## ZnAgCuBr4 [P1], ordered P1 structure with 67% unlike-atom pairs
PET-OMAD-S (machine-learned potential) results
compression modulus: 21 GPa

## Ga6Ba5 [P-6m2], same cell size and shape as Ba5Al6
HSE06 hybrid DFT results
computed Eg: 0.00 eV

## Sn3Hg5 [P4/mmm]
r²SCAN-L results
remark: doubtful: it includes the strain energy of another functional's geometry
ΔHf: 0.18 eV per atom

## MgLaCa [I4mm]
DFT (PBEsol) results
compression modulus: 27 GPa

## Pt6IrFe [I4/mmm]
r2SCAN meta-GGA results
computed Eg: 0.00 eV

## KBa2O6Br [Fm-3m]
DFT (PBEsol) results
cell volume per atom: 14.8 Å³/atom

## W2Mo2S5Te3 [P3m1], -2.4% uniaxial strain along [11-20]
PBE0-1/3 results
computed minimum direct band gap: 2.319 eV

## C2N2S3 [Pnma], at p = 4 GPa
evGW0@r²SCAN results
computed Eg: 4.62 eV

## In2CaSiO6 [Cc]
r2SCAN meta-GGA results
cell volume per atom: 13.1 Å³/atom

## PbSrBa2Te4 [P2/m]
DFT (PBEsol) results
ΔHf: -1.40 eV per atom

## TiTa [P4/nmm]
r2SCAN meta-GGA results
unit-cell parameter a: 3.307 Å
lattice parameter c: 6.466 Å
calculated density: 10.74 g/cm3
average nearest-neighbor distance ⟨dNN⟩: 2.822 Å
minimum first-shell distance around Ta: 2.813 Å
first-shell Ta bond distance (max.): 3.307 Å

## Ni6PdGe4 [P3m1]
MACE-MPA-0 (machine-learned potential) results
remark: without LO-TO splitting
highest phonon wavenumber at q = 0 (without LO–TO splitting): 278 cm^-1

## Mn5Zr4Y [P4/mmm]
r2SCAN meta-GGA results
total magnetic moment per atom: 0.98 μB per atom

## Sc8Cd3Ag [C2/m]
r2SCAN meta-GGA results
DOS near EF (about ±0.4 eV): 1.295 states/eV per atom

## Ta2AlTiO8 [I-4]
PBEsol+DMFT results
long-time d-shell moment in the paramagnet (maximum over sites): 0.941 μB
max. instantaneous d moment: 1.358 μB

## Al4SiC4 [P63mc], +2% uniaxial strain along [0001]
MVS results
computed minimum direct band gap: 2.277 eV
experimental value: unstrained Al4SiC4 (hexagonal wurtzite-type Al4SiC4, P63mc): smallest direct gap = 3.2 eV (phase modulated spectroscopic ellipsometry)

## Mn4TiTaB2 [Amm2], ε_[100] = +2.4%, uniaxial
SOGGA results
total magnetic moment per atom: 0.15 μB per atom

## AuCoTaMg [P4mm]
PET-OMat-S (machine-learned potential) results
elastic modulus C44: 54.07 GPa
Poisson's ratio νH in the Hill approximation: 0.323
polycrystalline P-wave velocity: 3.337 km/s
speed of sound (shear waves, polycrystal): 1.706 km/s
elastic-constant Debye temperature TD: 223.9 K

## VNbIr2O8 [Pmmm]
PET-OMat-S (machine-learned potential) results
min. optical phonon freq. at Γ (imag. as negative): -48.78 cm^-1

## Al6W2Ti [C222]
r2SCAN meta-GGA results
first-shell Ti bond distance (max.): 2.843 Å

## NaPtTl2F6 [I4/mmm]
r2SCAN meta-GGA results
ΔHf: -1.95 eV per atom

## Pt3Sc2Mg2 [R-3m]
HSE06 hybrid DFT results
DOS near EF (about ±0.2 eV): 0.444 states/eV per atom

## TaZrK2S6 [Fm-3m]
r2SCAN meta-GGA results
compression modulus: 77 GPa

## Al2YLaO6 [Imm2], at p = 3 GPa
vdW-DF-cx results
remark: doubtful
hole conductivity effective mass (directional harmonic mean): 1.044 m_e